{"formula": "orthorhombic AsFeMo", "sg": "Pnma", "xc": "r²SCAN", "shear elastic modulus [GPa]": 85.3, "Young's modulus [GPa]": 220, "ν": 0.29, "ρ_calc [g/cm^3]": 9.24, "bulk modulus [GPa]": 175, "universal anisotropy factor A_U": 0.43}
{"formula": "Ca2GeSi", "sg": "Amm2", "xc": "r²SCAN", "shear elastic modulus [GPa]": 40.1, "Young's modulus [GPa]": 96.5, "ν": 0.20, "ρ_calc [g/cm^3]": 3.11, "bulk modulus [GPa]": 54.2, "universal anisotropy factor A_U": 0.11}
{"formula": "ScHfV2O6", "sg": "P1", "xc": "r²SCAN+U", "shear elastic modulus [GPa]": 82.8, "Young's modulus [GPa]": 217, "ν": 0.31, "ρ_calc [g/cm^3]": 6.20, "bulk modulus [GPa]": 189, "universal anisotropy factor A_U": 0.12}
{"formula": "Mo2BC", "sg": "Cmcm", "measured": "Young's modulus = 460 GPa (orthorhombic), density = 8.74 g/cm³ (from unit cell)", "xc": "r²SCAN", "shear elastic modulus [GPa]": 196, "Young's modulus [GPa]": 491, "ν": 0.25, "ρ_calc [g/cm^3]": 8.63, "bulk modulus [GPa]": 333, "universal anisotropy factor A_U": 0.12}
{"formula": "VPd3Pt4", "sg": "C2/m", "xc": "r²SCAN", "shear elastic modulus [GPa]": 87.4, "Young's modulus [GPa]": 233, "ν": 0.33, "ρ_calc [g/cm^3]": 16.2, "bulk modulus [GPa]": 229, "universal anisotropy factor A_U": 0.75}
{"formula": "hexagonal AlB8Nb2Ta", "sg": "P6/mmm", "xc": "r²SCAN", "shear elastic modulus [GPa]": 170, "Young's modulus [GPa]": 419, "ν": 0.23, "ρ_calc [g/cm^3]": 7.33, "bulk modulus [GPa]": 258, "universal anisotropy factor A_U": 0.67}
{"formula": "Nb2Ru2In", "sg": "Cmcm", "xc": "r²SCAN", "shear elastic modulus [GPa]": 95.4, "Young's modulus [GPa]": 248, "ν": 0.30, "ρ_calc [g/cm^3]": 10.2, "bulk modulus [GPa]": 209, "universal anisotropy factor A_U": 0.10}
{"formula": "orthorhombic tin(II) oxide", "sg": "P2_12_12_1", "measured": "SnO (P4/nmm): bulk modulus = 35 GPa (powder, energy-dispersive X-ray diffraction under pressure); SnO (tetragonal, P4/nmm): density = 6.45 g/cm³ (298 K)", "xc": "r²SCAN", "shear elastic modulus [GPa]": 15.0, "Young's modulus [GPa]": 37.4, "ν": 0.25, "ρ_calc [g/cm^3]": 5.69, "bulk modulus [GPa]": 24.2, "universal anisotropy factor A_U": 1.1}